{"compound": "VAuAl", "space_group": "P63/mmc", "method": "r2SCAN+SOC", "remark": "not the ground state", "magnetic moment per atom [Bohr magnetons per atom]": 0.88}
{"compound": "Al2ZnCr", "space_group": "I-4m2, #119", "system": "on the lattice of WZnAl2", "method": "PBEsol+SOC", "magnetic moment per atom [Bohr magnetons per atom]": 0.00}
{"compound": "Co2NiAl", "space_group": "P4/mmm", "system": "-1% uniaxial strain along [110]", "method": "HSE06 hybrid DFT", "magnetic moment per atom [Bohr magnetons per atom]": 0.85}
{"compound": "NiIr2", "space_group": "P-3m1", "method": "GGA-PBEsol", "magnetic moment per atom [Bohr magnetons per atom]": 0.03}
{"compound": "VMg3O4", "space_group": "P2/c, #13", "system": "-2.4% biaxial strain in the (100) plane", "method": "r2SCAN+rVV10", "magnetic moment per atom [Bohr magnetons per atom]": 0.00}
{"compound": "NiCoFe2", "space_group": "F222, #22", "method": "GGA-PBEsol", "magnetic moment per atom [Bohr magnetons per atom]": 1.81}
{"compound": "CrS", "space_group": "P6_3/mmc, #194", "method": "r2SCAN+SOC", "remark": "not the ground state", "magnetic moment per atom [Bohr magnetons per atom]": 1.99}
{"compound": "PbFe2Ca3O9", "space_group": "P-3m1, #164", "system": "on the lattice of Ba3Fe2PbO9", "method": "HSE06 hybrid DFT", "magnetic moment per atom [Bohr magnetons per atom]": 0.53}
{"compound": "Ta2WVS8", "space_group": "Pmm2", "method": "rVV10", "magnetic moment per atom [Bohr magnetons per atom]": 0.15}
{"compound": "RuTiSr2O6", "space_group": "I4/m, #87", "system": "at 5 GPa", "method": "GGA-PBEsol", "magnetic moment per atom [Bohr magnetons per atom]": 0.19}
{"compound": "GaRhEu", "space_group": "P4/nmm, #129", "method": "r2SCAN meta-GGA", "magnetic moment per atom [Bohr magnetons per atom]": 2.36}
{"compound": "L10 PtFe", "method": "r2SCAN+SOC", "magnetic moment per atom [Bohr magnetons per atom]": 1.76, "experiment": "net moment = 1.7 μB/atom"}